DFT results

When L10 AuCu (-1% uniaxial strain along [100]) is calculated with PET-OMAD-S (machine-learned potential), the strain-induced change in total energy is 0.417 meV atom⁻¹ and the σ (uniaxial, tension positive) is -0.897 GPa.
We ran evGW@r2SCAN on ScAl5N6 (space group P-4m2) (+1.6% biaxial strain in the (110) plane, other dimensions held) and found that its calculated electronic band gap is 4.53 eV.
When BaAs2O4 (space group R-3m) is calculated with evGW0@r2SCAN, the calculated electronic band gap is 3.36 eV.
When Rb2In2PbSn (space group P4mm) (+1.8% shear strain between [001] and [110]) is calculated with PBEsol, the strain-induced change in total energy is 0.254 meV atom⁻¹ and the shear stress component is 0.129 GPa.
We ran PBEsol on AuPbAs (space group P3m1) and found that its lowest optical phonon frequency at Γ (imaginary shown as negative) is 46.08 cm⁻¹.
We ran PBEsol on Sn7Ge3PbSi (space group P3m1) (remark: without LO-TO splitting) and found that its highest-frequency Γ mode without LO–TO splitting is 302 cm⁻¹.
We ran HSE06 on Sc6Bi2PS3 (space group C2/m) and found that its DOS within ~0.4 eV of E_F is 0.337 states/eV per atom.
When Al2Te3Se2 (space group Cm) is calculated with LDA, the volume per atom is 26.9 Å3/atom.
We ran HSE06+BSE on ilmenite-type lithium niobate (+4.5% shear strain between [1-100] and [11-20]) and found that its electron–hole binding energy of the lowest direct excitonic state is 0.936 eV, its E_opt (first bright exciton) is 4.578 eV and its BSE refractive index at 589 nm is 2.199. Measurements on unstrained LiNbO3 (R3c) find a refractive index of 2.2 (at 1060 nm, 298 K).
When wurtzite BP (space group P63mc) (-3.6% uniaxial strain along [0001], other dimensions held) is calculated with SOGGA11, the calculated electronic band gap is 0.57 eV. As measured, unstrained BP (F-43m) has a band gap of 2.0 eV (300 K).
When monoclinic NiTi (+1% uniaxial strain along [100]) is calculated with r2SCAN, the volume per atom is 13.6 Å3/atom. In experiments on unstrained NiTi (P21/m), the volume is 13.73 Å³/atom (diffraction).
We ran GFN1-xTB (tight binding) on TiSi3C4 (space group Amm2) (+2.25% uniaxial strain along [010]) and found that its strain-induced change in total energy is 4.384 meV atom⁻¹ and its σ (uniaxial, tension positive) is 5.524 GPa.
When RhNi4Al5 (space group P4/mmm) is calculated with PET-OMat-S (machine-learned potential) (remark: without LO-TO splitting), the highest-frequency Γ mode without LO–TO splitting is 369 cm⁻¹.
We ran PET-OMat-S (machine-learned potential) on 4H-ZnS (space group P63mc) (+1.2% biaxial strain in the (0001) plane) and found that its strain-induced change in total energy is 2.670 meV atom⁻¹ and its average of the two in-plane principal stresses (tension taken as positive) is 1.725 GPa.
When Heusler MnIr2Ga is calculated with LDA, the DOS within ~0.2 eV of E_F is 0.636 states/eV per atom, the mean carrier speed at the Fermi energy is 2.602 10⁵ m/s, the spin polarisation near the Fermi level is 95.07 % and the largest on-site spin moment is 3.273 Bohr magnetons.
We ran HSE06 on CsK3AuCl3 (space group Pm-3m) and found that its calculated electronic band gap is 4.29 eV.
When ordered Cs0.5K1.5AuAs (space group Pm) is calculated with MACE-MPA-0 (machine-learned potential), the volume per atom is 32.8 Å3/atom.
When Ag2PbCdCl6 (space group R3) is calculated with PBEsol, the bulk modulus is 43 GPa.
We ran OFR2 on FeNi7 (space group Fm-3m) (remark: doubtful: it includes the strain energy of another functional's geometry) and found that its heat of formation is -0.03 eV atom⁻¹.
We ran LDA on Ca2PdO4 (space group Cmmm) and found that its heat of formation is -2.40 eV atom⁻¹.
When TiPdGeSi (space group Pmn21) is calculated with PBEsol, the bulk modulus is 139 GPa.
When CaCdSe2 (space group P4/mmm) (on the lattice of CaMgSe2) is calculated with PBEsol, the DOS within ~0.2 eV of E_F is 0.144 states/eV per atom and the mean carrier speed at the Fermi energy is 3.493 10⁵ m/s.
We ran optB86b-vdW on NbNiSi (space group P-62m) and found that its DOS within ~0.2 eV of E_F is 0.811 states/eV per atom.
We ran BEEF-vdW on CrNiAuPd (space group Pmmm) and found that its volume per atom is 15.0 Å3/atom.